DFT results

* W$_{3}$Al$_{2}$O$_{12}$ in R32: GGA-PBE atomic volume 15.8 Å³/atom
* FeCdLiF$_{6}$ in P$\bar{3}$1c: r²SCAN+U atomic volume 12.1 Å³/atom
* SnAu$_{2}$Y$_{2}$ in P4/mbm: r²SCAN atomic volume 23.4 Å³/atom
* Sb$_{2}$TeS in P2$_{1}$/m: vdW-DF-cx atomic volume 28.9 Å³/atom
* Hf$_{2}$BiRbO$_{6}$ in Cm: HSEsol atomic volume 14.1 Å³/atom
* ScY$_{2}$P$_{3}$ in P$\bar{3}$m1: GGA-PBE atomic volume 21.4 Å³/atom
* La$_{2}$LiNaS$_{4}$ in R$\bar{3}$m: r²SCAN+rVV10 atomic volume 24.0 Å³/atom
* Sr3Pb2Mn5O15 in R-3: r²SCAN+U atomic volume 13.8 Å³/atom
* TaTi$_{2}$Te$_{2}$ in I4/mmm: GGA-PBE atomic volume 22.9 Å³/atom
* SiBO3 in R-3c: GGA-PBE atomic volume 9.1 Å³/atom
* Fe$_{2}$NaKSe$_{4}$ in I$\bar{4}$: r²SCAN+rVV10 atomic volume 26.8 Å³/atom
* C15 TaCo2 in Fd-3m: r²SCAN atomic volume 12.8 Å³/atom [lab value: volume 12.59 Å³/atom (diffraction)]